Calculated properties

When Sb substituting for Nb in Cu3NbSe4 (P-42m) (under -3% of biaxial strain in the (001) plane (on the ordered crystal's own axes), 1 in 4) is calculated with MACE-MPA-0 (machine-learned potential), the energy of substitution is 4.0 eV.
When B1 cadmium monoxide (0 0 1) (7.1 Å film) is calculated with PBE+D3(BJ) (remark: doubtful: it includes the strain energy of another functional's geometry), the E_surf is 0.8 J/m^2. In the lab, CdO (Fm-3m) shows a mean surface energy of 0.5 J/m² (rough surface enthalpy from heat of dissolution of powder, heat of solution calorimetry).
We ran PBE on ZnSnO2 (Cm) and found that its cell volume per atom is 17 Å3/atom.
We ran PBE on NbSi3C4 (P3m1) and found that its density of states N(E) averaged over approximately EF ± 0.4 eV is 0.307 states/eV per atom.
We ran HSE06@PBE on a neutral vacancy on the Mg sublattice (VMg) (next to 2 As and 3 Br) in Mg4AsBr3Cl2 (P31m) (30-atom cell) and found that its theoretical largest spacing between adjacent energy levels near the Fermi level is 1.929 eV, its theoretical energy separation between the highest filled and lowest empty states is 1.929 eV, its total magnetic moment per cell is 2 μ_B and its maximum atom-resolved spin moment is 0.280 μ_B.
We ran SevenNet-0 (machine-learned potential) on spinel zinc indate (Fd-3m) and found that its heat of formation is -1.5 eV/atom.
We ran HSE06@PBE on an atomically thin sheet of SnGeSe2 (Pmc2_1) (1 layer) and found that its theoretical minimum direct band gap is 1.700 eV.
When a (100)-oriented slab of tin(IV) oxide (about 12 Å thick) is calculated with PBEsol, the cell length a is 3.206 Å, the unit cell dimension b is 4.762 Å, the mean NN distance is 2.045 Å and the vertical height h between the lowest and highest atoms is 11.73 Å.
We ran r2SCAN+D3(BJ) on 4H-gallium monoselenide and found that its cell length a is 3.755 Å, its cell length c is 32.08 Å, its density is 5.043 g/cm^3, its mean NN distance is 2.443 Å and its mean interlayer distance is 8.020 Å. As measured, it has a = 3.755, c = 31.99 Å (4-layer polytype, crystal structure determination). As measured, GaSe (hexagonal) has a density of 5.03 g/cm³ (300 K).
We ran r2SCAN on a neutral O vacancy (next to 2 In and 4 Na) in InNa3O2 (Pmmm) (24-atom cell) and found that its density of states N(E) averaged over approximately EF ± 0.4 eV is 0.225 states/eV per atom.
When Si5C2Ge3 (I-4m2) is calculated with PET-OMAD-S (machine-learned potential), the frequency of the lowest Γ-point optical mode (negative values denote imaginary frequencies) is 77.44 1/cm.
We ran PBEsol on SiGe (1 0 0) (Imm2) (5.9 Å film, hydrogen-capped) and found that its ionization potential is 4.7 eV.